{"compound": "Y2CoAgBi2", "space_group": "R3m, #160", "method": "GGA-PBE", "calculated lowest direct bandgap [eV]": 0.214}
{"compound": "Pb2SSe (100)", "space_group": "P4/nmm, #129", "system": "t_film = 4.2 Å", "method": "HSE06@PBE", "calculated lowest direct bandgap [eV]": 2.384, "experiment": "bulk PbS0.5Se0.5 (alloy, Fm-3m): band gap 0.33 eV (300 K)"}
{"compound": "Si3N4", "system": "(0001) film, about 7 Å thick, with P for the outermost N", "method": "HSE06@PBE", "calculated lowest direct bandgap [eV]": 3.080}
{"compound": "Hf2ZrS6", "space_group": "R-3", "system": "sheet, 2 layers", "method": "HSE06@PBE", "calculated lowest direct bandgap [eV]": 2.599}
{"compound": "orthorhombic MgSiN2", "space_group": "Pna21", "method": "PBE0@PBE", "calculated lowest direct bandgap [eV]": 6.472, "experiment": "MgSiN2 (Pna21): smallest direct gap 6.35 eV (film, optical transmittance)"}
{"compound": "sodium hydrosulfide (NaHS)", "space_group": "P21/m, #11", "method": "HSE", "calculated lowest direct bandgap [eV]": 4.388}
{"compound": "BiSb5Te9", "space_group": "Cm, #8", "system": "two-dimensional (2D) nanosheet, number of layers: 1", "method": "r2SCAN+D4", "calculated lowest direct bandgap [eV]": 1.038}
{"compound": "cubic cadmium fluoride (111)", "system": "t_film = 15.9 Å", "method": "PBE0@PBE", "calculated lowest direct bandgap [eV]": 6.111, "experiment": "bulk CdF2 (Fm-3m): smallest direct gap 8.7 eV"}
{"compound": "lithium arsenide (Li3As)", "space_group": "Fm-3m, #225", "system": "(110)-oriented surface, t_film = 15.2 Å", "method": "PBE+D3(BJ)", "calculated lowest direct bandgap [eV]": 1.126}
{"compound": "Cs2CdF4", "space_group": "I4/mmm, #139", "method": "vdW-DF-cx", "calculated lowest direct bandgap [eV]": 4.660}
{"compound": "SnSiO4", "space_group": "P-421m", "method": "PBEsol+D3(BJ)", "calculated lowest direct bandgap [eV]": 1.462}
{"compound": "W2S3Se", "space_group": "Pm, #6", "method": "HSE06@PBE", "calculated lowest direct bandgap [eV]": 2.045}
{"compound": "SiSn", "space_group": "Imm2", "system": "(010) surface, 11.1 Å film, hydrogen-capped", "method": "HSE", "calculated lowest direct bandgap [eV]": 1.366}
{"compound": "Y2ScInN4 (010)", "space_group": "C2/m, #12", "system": "t_film = 6.7 Å", "method": "HSE03", "calculated lowest direct bandgap [eV]": 1.599}
{"compound": "BaTlSiH", "space_group": "P3m1, #156", "method": "HSE06@PBE", "remark": "doubtful: the step to a band edge, which was taken from another method's bands, may not hold here", "calculated lowest direct bandgap [eV]": 0.479}
{"compound": "thallium bismuth sulfide (TlBiS2)", "space_group": "R-3m, #166", "method": "GLLB-SC", "calculated lowest direct bandgap [eV]": 1.307, "experiment": "band gap 0.4 eV"}
{"compound": "MgSnCS (11-20)", "space_group": "R3m, #160", "system": "t_film = 5.7 Å", "method": "HSE", "calculated lowest direct bandgap [eV]": 0.858}
{"compound": "rutile titanium dioxide (001)", "space_group": "P42/mnm, #136", "system": "t_film = 4.4 Å", "method": "GGA-PBEsol", "calculated lowest direct bandgap [eV]": 1.460, "experiment": "bulk TiO2 (rutile, P42/mnm): smallest direct gap 3.2 eV"}
{"compound": "In2Ga3As5 (100)", "space_group": "C2, #5", "system": "t_film = 18.5 Å", "method": "HSE06@PBE", "calculated lowest direct bandgap [eV]": 1.433, "experiment": "Ga0.6In0.4As (alloy, F-43m): band gap 0.9 eV (polycrystal, direct, n-type, extrapolated to 0 K, optical absorption)"}
{"compound": "InGaSSe", "space_group": "R3m, #160", "system": "two-dimensional (2D) nanosheet, 2-layer-thick film", "method": "HSE", "calculated lowest direct bandgap [eV]": 2.080}
{"compound": "lithium gallate (LiGaO2)", "space_group": "P41212, #92", "method": "HSE06@PBE", "calculated lowest direct bandgap [eV]": 5.052, "experiment": "LiGaO2 (Pna21): band gap 5.2 eV"}
{"compound": "rock salt lead telluride (001)", "system": "t_film = 16.4 Å", "method": "PBE+SOC", "calculated lowest direct bandgap [eV]": 0.168, "experiment": "bulk PbTe (rocksalt, Fm-3m): smallest direct gap 0.32 eV (300 K)"}
{"compound": "HfSiC2 (11-20)", "space_group": "P3m1, #156", "system": "t_film = 8.2 Å", "method": "HSE06@PBE", "calculated lowest direct bandgap [eV]": 1.195}
{"compound": "MgZn2S3 (010)", "space_group": "Cm, #8", "system": "t_film = 17.2 Å", "method": "SCAN", "calculated lowest direct bandgap [eV]": 3.225}